First-principles data

- Pd₆PtFe in P4/mmm, #123, on the lattice of FePtNi6: DFT-PBEsol density of states within about 0.2 eV of the Fermi level 0.996 states/eV per atom, spin polarisation near the Fermi level -5.35 %, largest spin moment on one atom 2.749 μB
- GeTiN₂ in R3̄m, #166, on the lattice of SnTiN2: DFT-r2SCAN (remark: doubtful) density of states within about 0.2 eV of the Fermi level 0.086 states/eV per atom
- NiPdPtFe in Pmmm, #47, +1% biaxial strain in the (001) plane: MACE-MPA-0 (machine-learned potential) volume 14 Å³/atom
- TaSiC₂ in P3m1, #156: PET-OMAD-S (machine-learned potential) shear modulus (Hill average) 89.04 GPa, Young's modulus (Hill average) 234.0 GPa, elastic constant C11 361.0 GPa, elastic constant C12 119.0 GPa, elastic constant C13 128.0 GPa, elastic constant C33 423.4 GPa
- CuCd3Zn4O8 in Cm: MACE-MPA-0 (machine-learned potential) energy of formation -1.2 eV/atom
- In₂Zn₂O₅ in P6₃/mmc, #194: SevenNet-0 (machine-learned potential) energy of formation -1.5 eV/atom
- alpha-titanium, -1.6% biaxial strain in the (0001) plane: GFN1-xTB (tight binding) volume 18 Å³/atom; vs measured: unstrained Ti (P63/mmc): volume = 17.66 Å³/atom (diffraction)
- V2ReRu in Fm-3m, on the lattice of Ta2ReRu: DFT-PBE (remark: doubtful) spin polarisation near the Fermi level 9.89 %